Q: What does DFT (PBEsol) give for Sr2Ca4TeS5 in #5?
A: The low-frequency dielectric constant is 13.0.

Q: What does DFT (PBEsol) give for MgCu5 in Cmmm (on the lattice of MgNi5) (remark: without LO-TO splitting)?
A: The top zone-centre optical mode is 368 1/cm.

Q: What does PET-MAD-S 1.6 (machine-learned potential) give for Mo2H in #141?
A: The min. optical phonon freq. at Γ (imag. as negative) is 82.84 1/cm.

In experiments on C (R-3m), the volume is 8.74 Å³/atom (diffraction).
Q: What does rVV10 give for rhombohedral graphite (carbon) in #166?
A: The mean atomic volume is 8.9 Å3/atom.